* tetragonal AlGa4As5 (#82), neutral Al vacancy defect, relative to the pure elements, supercell of 40 atoms: PBEsol (remark: doubtful) formation energy E_f 3.4 eV
* monoclinic Ga2Al2AsPSb2 (#6), neutral Al vacancy defect (next to 1 As and 3 Sb), periodic cell with 32 atoms: PBE calculated energy of the lowest unoccupied state relative to the highest occupied state 0.000 eV
* ilmenite-type MgGeO3 (#148), (0001) surface plane, film thickness 18.3 Å: HSEsol calculated band gap 5.5 eV; vs lab value: bulk MgGeO3 (Pbca): optical gap = 5.68 eV (polycrystal, 295 K, diffuse reflectance)
* Ga3AlO6 (R3), neutral Al vacancy, 40-atom cell, from the pure elements: AM05 (remark: doubtful: it includes the strain energy of another functional's geometry) formation energy E_f 12.2 eV
* rock-salt SnSe (#225), (001) surface plane, film thickness 12.0 Å: WC (remark: doubtful: it includes the strain energy of another functional's geometry) surface formation energy 0.2 J/m2
* TiMoSe4 (P-6m2): GFN1-xTB (tight binding) (remark: doubtful: it relaxed to a cell whose proportions differ from the given one's by over 8%) density of states N(E) averaged over approximately EF ± 0.4 eV 0.632 states/eV per atom
* monoclinic MoWTe4 (#8): PBE directionally averaged hole effective mass (harmonic mean) 1.345 m_0
* cubic InLi3 (#225): MACE-MPA-0 (machine-learned potential) formation energy -0.2 eV atom⁻¹
* tetragonal AgAuSb (#129), substitutional Zn on the Ag site, 1-in-8 replacement: LDA density of states N(E) averaged over approximately EF ± 0.4 eV 0.296 states/eV per atom
* BaZn2P2 (I4/mmm), (100) surface, 5.9 Å film: PBEsol surface formation energy 1.0 J/m2
* nadorite (PbSbO2Cl), (100) surface plane, film thickness 11.4 Å: HSE06 calculated minimum direct band gap 2.749 eV
* orthorhombic Ni2Pd3PtSi3 (#38), (010) surface plane, film thickness 5.3 Å: PBEsol density of states N(E) averaged over approximately EF ± 0.2 eV 0.351 states/eV per atom
* GaAlPN (I212121): PBE highest Gamma-point phonon wavenumber of the calculated cell 618.4 cm^-1, energy of mixing ΔE_mix (reference states: GaAlP2 and GaAlN2, both in space group P-4m2) 144.7 meV/atom, directionally averaged hole effective mass (harmonic mean) 1.677 m_0
* TiCrC2 (R-3m), neutral Ti-on-Cr antisite, 28-atom cell: r²SCAN+rVV10 density of states N(E) averaged over approximately EF ± 0.4 eV 0.480 states/eV per atom
* O3-TiNaO2 (#166), substitutional Hf on the Ti site, doped with 25% hafnium: PBE density of states N(E) averaged over approximately EF ± 0.4 eV 0.493 states/eV per atom
* monoclinic Pd3YN2I2 (#9), substitutional Br on the I site (3-fold site), 1-in-8 replacement: r²SCAN+rVV10 density of states N(E) averaged over approximately EF ± 0.4 eV 0.350 states/eV per atom